At the HSE06 level, cubic GaP (remark: without LO-TO splitting) shows an ω_max(Γ) of 362 1/cm. As measured, it has a highest zone-centre phonon of 365 cm⁻¹ (zincblende, quoted experimental phonon frequency).
According to PET-OMat, harmonic, on a structure that the potential relaxed and DFT didn't, B2 CsI (remark: without LO-TO splitting) has an ω_max(Γ) of 46 1/cm. Experimentally, CsI (Pm-3m) has a highest zone-centre phonon of 63.7 cm⁻¹ (give or take 1.7).
At the PBEsol level, hexagonal V2GeC (space group P6_3/mmc) (remark: without LO-TO splitting) shows an ω_max(Γ) of 700 1/cm.
According to vdW-DF-cx, inverse spinel NiFe2O4 (space group Imma) (remark: without LO-TO splitting) has an ω_max(Γ) of 615 1/cm. In experiments on NiFe2O4 (spinel, Fd-3m), the highest zone-centre phonon is 700 cm⁻¹ (powder, Raman).
At the MS2 level, pyrochlore Nd2Zr2O7 (remark: without LO-TO splitting) shows an ω_max(Γ) of 750 1/cm.
According to revPBE, kyawthuite (BiSbO4) (space group C2/c) (remark: without LO-TO splitting) has an ω_max(Γ) of 698 1/cm. Measurements on BiSbO4 (C2/c) find a highest zone-centre phonon of 783 cm⁻¹ (powder, Raman).
According to r²SCAN+D3, orthorhombic Al2W3O12 (space group Pbcn) (remark: D3 may have made this false; without LO-TO splitting) has an ω_max(Γ) of 1063 1/cm.
At the HSE06+D3 level, zinc-blende BP (space group F-43m) (remark: without LO-TO splitting) shows an ω_max(Γ) of 865 1/cm. Measurements on it find a highest zone-centre phonon of 794 cm⁻¹ (zinc blende, 300 K, Raman scattering).
At the r²SCAN-L level, AlB2-type MgB2 (space group P6/mmm) (remark: without LO-TO splitting) shows an ω_max(Γ) of 693 1/cm.
According to vdW-DF3-opt2, rock-salt KF (remark: without LO-TO splitting) has an ω_max(Γ) of 194 1/cm. As measured, it has a highest zone-centre phonon of 185.8 cm⁻¹.
According to revPBE, B1 RbCl (remark: without LO-TO splitting) has an ω_max(Γ) of 85 1/cm. Experiment gives RbCl (Fm-3m) a highest zone-centre phonon of 118 cm⁻¹ (film, far-infrared transmission).
At the r²SCAN+D3 level, 3R-LaCuO2 (remark: without LO-TO splitting) shows an ω_max(Γ) of 658 1/cm. Experimentally, it has a highest zone-centre phonon of 652 cm⁻¹ (3-layer polytype, powder, Raman).
According to r²SCAN+D4, wurtzite GaN (space group P63mc) (remark: without LO-TO splitting) has an ω_max(Γ) of 706 1/cm. Experimentally, GaN (P63mc) has a highest zone-centre phonon of 692 cm⁻¹ (300 K, inelastic x-ray scattering).
At the revPBE+D3 level, zinc-blende GaAs (space group F-43m) (remark: without LO-TO splitting) shows an ω_max(Γ) of 269 1/cm. In experiments on GaAs (F-43m), the highest zone-centre phonon is 269 cm⁻¹ (far-infrared ellipsometry).
At the revTPSS level, tetragonal spinel ZnMn2O4 (remark: without LO-TO splitting) shows an ω_max(Γ) of 658 1/cm. When it is measured, the highest zone-centre phonon is 679 cm⁻¹ (tetragonal spinel, ceramic, 300 K, micro-Raman scattering).
According to optB88-vdW, chalcopyrite CuFeS2 (remark: without LO-TO splitting) has an ω_max(Γ) of 362 1/cm.
At the HSEsol level, tetragonal YPO4 (remark: without LO-TO splitting) shows an ω_max(Γ) of 1090 1/cm. As measured, it has a highest zone-centre phonon of 1058 cm⁻¹ (Raman).
At the r²SCANh level, CsCl-type TlBr (space group Pm-3m) (remark: without LO-TO splitting) shows an ω_max(Γ) of 33 1/cm. Experiment gives it a zone-centre TO phonon of 43 cm⁻¹ (infrared reflectivity oscillator fit).
At the SCAN level, spinel Ag2MoO4 (remark: without LO-TO splitting) shows an ω_max(Γ) of 867 1/cm. As measured, it has a highest zone-centre phonon of 872 cm⁻¹ (powder, 295 K, micro-Raman).
At the RPBE level, stannite Cu2CoSnS4 (remark: without LO-TO splitting) shows an ω_max(Γ) of 301 1/cm.
At the PBE level, ilmenite NiTiO3 (remark: without LO-TO splitting) shows an ω_max(Γ) of 647 1/cm. Measurements on it find a highest zone-centre phonon of 705 cm⁻¹ (powder, Raman spectroscopy).
According to LDA, LiYF4 (space group I41/a) (remark: without LO-TO splitting) has an ω_max(Γ) of 500 1/cm. Experimentally, it has a highest zone-centre phonon of 447 cm⁻¹ (Raman).
According to HSEsol, rock-salt NaBr (space group Fm-3m) (remark: without LO-TO splitting) has an ω_max(Γ) of 137 1/cm. Experiment gives NaBr (Fm-3m) a highest zone-centre phonon of 135 cm⁻¹ (film, far-infrared transmission).
According to vdW-DF3-opt2, spinel HgCr2S4 (remark: without LO-TO splitting) has an ω_max(Γ) of 369 1/cm.